NaLaZr2O6 [Imm2, orthorhombic] was studied in SevenNet-0 (machine-learned potential), where its volume per atom equals 13.9 Å³/atom. In2GaAlN4 [P3m1, trigonal] (at 9 GPa) was studied in GW (G₀W₀@PBE), where its calculated E_gap equals 1.39 eV. Si2GeSn [Pmma, orthorhombic] (+1.6% uniaxial strain along [100]) was studied in GFN1-xTB (tight binding), where its volume per atom equals 25.0 Å³/atom. Within PBEsol, Ge2N2O [Cmc2_1, orthorhombic] is found to have a volume per atom of 14.0 Å³/atom. Measurements on Ge2N2O (Cmc21) find a volume of 13.68 Å³/atom (diffraction). rosiaite-type SrSb2O6 (-3.6% biaxial strain in the (0001) plane) was studied in PET-OMat-S (machine-learned potential), where its ΔE vs. the undeformed cell equals 34.55 meV per atom and its mean biaxial stress (tension positive) equals -10.53 GPa. WGe3O8 [C2] was studied in LDA (remark: without LO-TO splitting), where its maximum zone-center phonon frequency (no LO-TO splitting) equals 958 cm⁻¹. Within GW (G₀W₀@PBE), CaZrO3 [P4mm, tetragonal] (on the lattice of PbZrO3) is found to have a calculated lowest direct band-gap energy E_dir of 5.248 eV. Within MACE-MPA-0 (machine-learned potential), Li2TaNbS6 [R3, rhombohedral] (remark: without LO-TO splitting) is found to have a maximum zone-center phonon frequency (no LO-TO splitting) of 378 cm⁻¹.